Nb$_{4}$OsSi$_{2}$Ta in I4/mcm, #140 | PBE | E$_{f}$: -0.39 eV per atom
CuO$_{3}$Si in Pmma, #51 | r2SCAN+D4 | mass density: 4.11 g/cc
Mn$_{3}$Na$_{4}$O$_{9}$Si$_{2}$ in P$\bar{6}$2m, #189 | r2SCAN+U | E$_{f}$: -2.32 eV per atom
Fe$_{2}$MnO$_{4}$ in Pmn2$_{1}$, #31 | r2SCAN+U | E$_{f}$: -1.68 eV per atom; vs measured: Fe2MnO4 (Fd-3m): formation enthalpy -1226.3 kJ/mol, or -1.8157 eV/atom (298 K)
InNa$_{5}$O$_{4}$ in Cc, #9 | r2SCAN | atomic volume: 15.0 Å³ per atom
Mn$_{4}$S$_{8}$W in Cm, #8 | r2SCAN | E$_{f}$: -0.79 eV per atom
MgNb2B5 in Cmcm | PBE | magnetic moment per atom: 0.00 μ_B/atom
AlCo$_{3}$Sc$_{2}$ in P6$_{3}$/mmc, #194 | r2SCAN | largest local moment: 1.63 μB | saturation magnetisation μ_0M_s: 0.49 T | abs((N_↑ − N_↓)/(N_↑ + N_↓)) at E$_{F}$: 48 % | lowest energy among non-FM spin configurations, referenced to FM: 6 meV per magnetic atom
TlYBeBr7 in P-3 | r2SCAN+rVV10 | magnetic moment per atom: 0.00 μ_B/atom
AlBLi$_{2}$S$_{4}$ in I$\bar{4}$, #82 | r2SCAN | magnetic moment per atom: 0.00 μ_B/atom
Li2GdAlS4 in I-42m | r2SCAN | largest local moment: 7.01 μB | saturation magnetisation μ_0M_s: 0.00 T | lowest energy among non-FM spin configurations, referenced to FM: -3.3 meV per magnetic atom
Al1 Cl6 Cs2 Li1 in Fm-3m | r2SCAN+rVV10 | atomic volume: 24.9 Å³ per atom
Cl$_{2}$N$_{2}$S$_{3}$ in P2$_{1}$, #4 | r2SCAN+D4 | E$_{f}$: 0.17 eV per atom
OTi$_{3}$ in P$\bar{3}$1c, #163 | PBE | atomic volume: 13.7 Å³ per atom; vs measured: volume 13.72 Å³/atom (diffraction)
CoO in P63/mmc | r2SCAN+U | atomic volume: 9.7 Å³ per atom; vs measured: CoO (Fm-3m): volume 9.65 Å³/atom (diffraction)
BaY(BO3)(CO3) in P21/m | PBE | calculated lowest direct bandgap: 4.69 eV
Al$_{4}$Ca$_{3}$Si$_{2}$ in P$\bar{6}$2m, #189 | r2SCAN | magnetic moment per atom: 0.00 μ_B/atom
Bi$_{2}$Ni$_{3}$S$_{2}$ in R$\bar{3}$m, #166 | r2SCAN | E$_{f}$: -0.26 eV per atom
As$_{4}$CaRh$_{6}$ in P$\bar{6}$m2, #187 | r2SCAN | mass density: 9.31 g/cc | energy relative to competing phases: -12 meV/atom | cohesive energy per atom: 4.91 eV per atom | density of states at the Fermi level: 0.47 per eV per atom
Lu$_{2}$O$_{5}$Tc in C2/m, #12 | r2SCAN | mass density: 8.69 g/cc | cohesive energy per atom: 6.72 eV per atom
SrMnF6 in Fm-3m | r2SCAN+U | atomic volume: 18.7 Å³ per atom
Re$_{4}$TaV$_{3}$ in Im$\bar{3}$m, #229 | r2SCAN | mass density: 15.49 g/cc | energy relative to competing phases: 51 meV/atom | cohesive energy per atom: 6.92 eV per atom | density of states at the Fermi level: 0.34 per eV per atom
Cu$_{4}$NiO$_{5}$ in Pmmn, #59, temperature: 1200 | PET-OMat, by classical dynamics at 300 K | coefficient of linear thermal expansion (CLTE) at room temperature from MD simulations using a universal machine-learning potential: 6.4 ×10⁻⁶ K⁻¹
Mg$_{3}$P$_{2}$Te in P6$_{3}$22, #182 | r2SCANh | atomic volume: 26.9 Å³ per atom